Simulation summary

[DFT-HSE06] Hf4C2SbAs (space group P-6m2), (11-20) surface, 8.4 Å film: work function Φ = 3.88 eV
[DFT-r2SCAN] Sc2ZnAl2 (space group P4/mbm), (100) surface, 6.5 Å film: work function Φ = 3.47 eV
[r²SCAN+SOC] Cu1 In4 Pt2 (space group R-3m) (remark: doubtful: it includes the strain energy of another functional's geometry): formation energy from the elements = -0.39 eV atom⁻¹
[mBEEF] Hf1 N3 Zr2 (space group P-6m2), neutral Zr on the Hf site (Zr_Hf), supercell size: 48 atoms: near-Fermi-level density of states (DOS, window half-width ≈ 0.4 eV) = 0.239 states/eV per atom
[DFT-HSE06] Al2 Cu1 Pt3 (space group P4/mmm), neutral Cu on the Al site (Cu_Al), 24-atom simulation cell, with respect to the elemental phases (remark: doubtful: it includes the strain energy of another functional's geometry): ΔEf = 1.18 eV
[DFT-HSE06] orthorhombic CsMnO4 (space group Pnma): a-axis lattice constant = 10.12 Å, b-axis lattice constant = 5.971 Å, c = 8.102 Å [experiment: a = 10.063, b = 5.801, c = 7.944 Å (diffraction, on the paper's own axes)]
[HISS] Pt2 Te1(0001) surface (space group P6_3/mmc), thickness t = 4.3 Å (remark: doubtful: it includes the strain energy of another functional's geometry): surface energy per unit area = 2.01 J m⁻²
[HSE12] Bi2 O1 S2 (space group P4/nmm): calculated band gap = 1.62 eV [experiment: band gap = 0.99 eV (tetragonal layered, CeOBiS2 type, powder, diffuse reflectance)]
[DFT-HSE06] Cd4 Mg1 Te7 Zn2 (space group Imm2): calculated largest energy gap near the Fermi level = 1.796 eV, calculated E_LUMO − E_HOMO = 1.796 eV
[DFT (LDA)] Hf3 N8 Si3 (space group C2), neutral Hf vacancy (V_Hf) (site 1 of 2), supercell size: 28 atoms: calculated largest energy gap near the Fermi level = 0.484 eV, calculated E_LUMO − E_HOMO = 0.484 eV
[DFT-HSE06] AgInSe2 (space group R-3m), Sn substituting for In, 1 in 7 (remark: doubtful: it includes the strain energy of another functional's geometry): substitution energy E_sub = 0.48 eV
[DFT-HSE06] Ti2SnN (space group R3m), (11-20) surface, 9.2 Å film: calculated band gap = 0.00 eV
[AM05] Ag3 Au1 Rh2 Zn6 (space group I4mm) (remark: doubtful: it includes the strain energy of another functional's geometry): formation energy from the elements = -0.27 eV atom⁻¹
[DFT-r2SCAN] monoclinic InVO4 (space group C2/m), Ge substitutional on O (Ge_O) (site 4 of 5), 1 out of 16: substitution energy E_sub = 4.40 eV
[DFT-PBEsol] Rb1 Tb1 Te3 Zn1 (space group Cmcm), neutral Zn vacancy (V_Zn), supercell size: 36 atoms (remark: not the ground state): calculated E_LUMO − E_HOMO = 0.000 eV
[DFT-HSE06] MgPb3Sn2Te6 (space group P-1), neutral Te vacancy (next to 2 Mg, 3 Pb and 1 Sn), 36-atom cell, from the pure elements (remark: doubtful: it includes the strain energy of another functional's geometry): ΔEf = 2.21 eV
[rVV10] TlCrO2Cl2 (space group Pmm2): frequency of the lowest Γ-point optical mode (negative values denote imaginary frequencies) = 39.33 cm⁻¹
[PET-OMAD-S (machine-learned potential)] Cd2 Mg1 S3 Te1 Zn1 (space group Cm): formation energy from the elements = -0.74 eV atom⁻¹
[AM05] C5 Ta2 Zr3(100) surface (space group C2/m), thickness t = 14.0 Å: work function Φ = 4.17 eV
[DFT-PBEsol] In1 Ni5 P1 (space group P4/mmm), neutral Ni vacancy (V_Ni) (12-fold site), 28-atom simulation cell, with respect to the elemental phases: ΔEf = 0.69 eV
[WC] CsCl-type VRu(110) surface, thickness t = 10.5 Å: calculated band gap = 0.00 eV [experiment: bulk VRu (CsCl type, Pm-3m): band gap = 0 eV (a metal, no gap)]
[OFR2] Np2Pt2In (space group P4/mbm) (remark: doubtful: it includes the strain energy of another functional's geometry): formation energy from the elements = -0.48 eV atom⁻¹
[DFT-PBEsol] Fe1 Rh1 Ti4(101) surface (space group P4/mmm), thickness t = 8.6 Å: near-Fermi-level density of states (DOS, window half-width ≈ 0.2 eV) = 0.865 states/eV per atom
[HISS] L12 VRh3, Ti substitutional on vanadium (Ti_V), 1 out of 8: near-Fermi-level density of states (DOS, window half-width ≈ 0.4 eV) = 0.372 states/eV per atom
[rev-vdW-DF2] C7 Hf4 Nb2 Ta1 (space group Cm): near-Fermi-level density of states (DOS, window half-width ≈ 0.4 eV) = 0.266 states/eV per atom, ΔH_mix relative to Hf4Nb3C7 (C2/m) and Hf4Ta3C7 (C2/m) = -0.860 meV atom⁻¹
[DFT-r2SCAN] Cd3Ga (space group Cmcm): formation energy from the elements = 0.09 eV atom⁻¹
[DFT-PBEsol] Ag2 Cd1 S1 Se1 Sn1 Te2 (space group P1): volume = 28.7 Å3/atom
[PBEsol+U] Co1 O4 V1(001) surface (space group C2/m), thickness t = 11.8 Å: ionization potential = 6.32 eV
[MACE-MPA-0 (machine-learned potential)] Co1 Mo1 Ta2 (space group P4/mmm): volume = 15.5 Å3/atom
[DFT-HSE06] Hg4 Te7 Zn3 (space group Cm), Cu substitutional on Hg (Cu_Hg) (site 4 of 4), 1 out of 12: calculated largest energy gap near the Fermi level = 0.523 eV, calculated E_LUMO − E_HOMO = 0.000 eV
[SevenNet-l3i5 (machine-learned potential)] Cu2 In1 Ni1 (space group Cmcm): polycrystalline transverse sound velocity = 1.858 km/s, Debye characteristic temperature from elastic data = 260.9 K
[r²SCAN+SOC] At1 Ba2 N2(010) surface (space group C2/c), thickness t = 8.8 Å (remark: doubtful: it includes the strain energy of another functional's geometry): surface energy per unit area = 0.41 J m⁻²